Simulation summary

(100)-oriented Cu2NiSn surface (Pmn21), film 8.5 angstroms in thickness / PBEsol / density of states within about 0.2 eV of the Fermi level: 0.487 states/eV per atom
CdFeBr4, isolated sheet / LDA / work function: 5.50 eV
WC-type MoN (P-6m2), (11-20) surface, 5.7 Å film / PBE / work function: 4.36 eV [measured: MoN (phase not stated): work function = 5.33 eV (capacitor top electrode material)]
rutile hafnium oxide / LDA / lattice constant a: 4.777 Å / lattice constant c: 3.180 Å
(11-20)-oriented In2AsP surface (P3m1), film 8.4 angstroms in thickness / PBEsol / electron affinity: 3.95 eV
CuPt-ordered InGaAs2 (R3m) / PET-OMat-S+D3(BJ) (machine-learned potential) / formation energy: -0.20 eV per atom
(100)-oriented Pt2GaSb surface (Pmn21), film 3.8 angstroms in thickness / PET-MAD-S 1.6 (machine-learned potential) / surface energy: 0.82 J/m²
HfSeTe (P3m1), isolated sheet, 2-layer / PBE+D3(BJ) / density of states within about 0.2 eV of the Fermi level: 0.217 states/eV per atom
WSiC2 (P3m1), substitutional Sc impurity at the W site (site 1 of 3), dopant: Sc, 8.33% / r²SCAN+D3(BJ)-ATM / density of states within about 0.4 eV of the Fermi level: 0.306 states/eV per atom
ZrS2 (P21/c), (010) surface, 9.5 Å film / MACE-MPA-0 (machine-learned potential) / surface energy: 0.82 J/m²
(110)-oriented zinc-blende boron phosphide surface (F-43m), film 4.8 angstroms in thickness / WC / work function: 5.78 eV
(11-20)-oriented α-lithium aluminate surface (R-3m), film 5.7 angstroms in thickness / HSE06@PBE / calculated band gap: 5.17 eV
HfZrIn2 (P21/m), (010) surface, 10.2 Å film / LDA / density of states within about 0.2 eV of the Fermi level: 0.790 states/eV per atom
In (P63/mmc), (0001) surface, 8.1 Å film / LDA / work function: 4.19 eV [measured: In (tetragonal, I4/mmm): work function = 4.12 eV]
matlockite-type BaFCl, neutral vacant Cl site, 24 atoms per supercell, pure elements as reference / SevenNet-l3i5+D3(BJ) (machine-learned potential) / formation energy: 3.65 eV
(11-20)-oriented Al2AsSb surface (P3m1), film 10.4 angstroms in thickness / MS2 (remark: doubtful: it includes the strain energy of another functional's geometry) / surface energy: 0.63 J/m²
SnSb (tin antimonide) (P63/mmc) / PET-OMAD-S (machine-learned potential) / volume: 28.5 Å³ per atom [measured: SnSb (Fm-3m): volume = 28.79 Å³/atom (diffraction)]
(11-20)-oriented silicon-XII surface, H-capped slab of thickness 11.7 Å / r2SCAN / electron affinity: 3.83 eV
(11-20)-oriented wurtzite cadmium telluride surface, film 4.7 angstroms in thickness / HSE06@PBE / calculated band gap: 2.87 eV [measured: CdTe (P63mc): band gap = 1.47 eV (film, UV-Vis absorption)]
BaSr3F4Cl4 (I4mm) / PBE / mean electron effective mass: 0.59 electron masses
(110)-oriented YInN2 surface (P4/mmm), film 9.6 angstroms in thickness / PBE / surface energy: 0.78 J/m²
(100)-oriented TaNbN2 surface (Imm2), film 4.4 angstroms in thickness / PET-OMat-S (machine-learned potential) / surface energy: 2.66 J/m²
(100)-oriented ScYO3 surface (C2/m), film 17.5 angstroms in thickness / LDA (remark: doubtful: it includes the strain energy of another functional's geometry) / surface energy: 1.08 J/m²
BN (boron nitride), substitutional Sn impurity at the B site in a sheet, 1 out of 16 / PBEsol / substitution energy: 5.95 eV
In3AlGa2P3As3 (Cm), substitutional Pb impurity at the Ga site, 1 out of 8 / PBE+D3(BJ) / calculated gap between filled and empty levels: 0.000 eV
As (arsenic) (Cmce), isolated sheet, 1 layer thick / LDA / electron affinity: 4.09 eV
InAl3AsP3 (Cm) / PBEsol / mean distance from P to its 4 nearest neighbours: 2.417 Å / mean distance from As to its 4 nearest neighbours: 2.484 Å
SrS (strontium sulfide), (001) thin film, thickness ≈ 9 Å, Pb substituted for the outermost Sr / r2SCAN / electron affinity: 3.18 eV
Na3YIn2S6 (C2/m) / LDA (remark: doubtful) / hole mass (harmonic mean over directions): 1.407 m_e
NiTeSe (P3m1) / LDA / density of states within about 0.4 eV of the Fermi level: 0.500 states/eV per atom
BiAsN2F2 (C2/c) / HSE06@PBE / calculated band gap: 3.13 eV
Fe (iron), (001) thin film, film thickness ~7 Å / RPBE / work function: 3.70 eV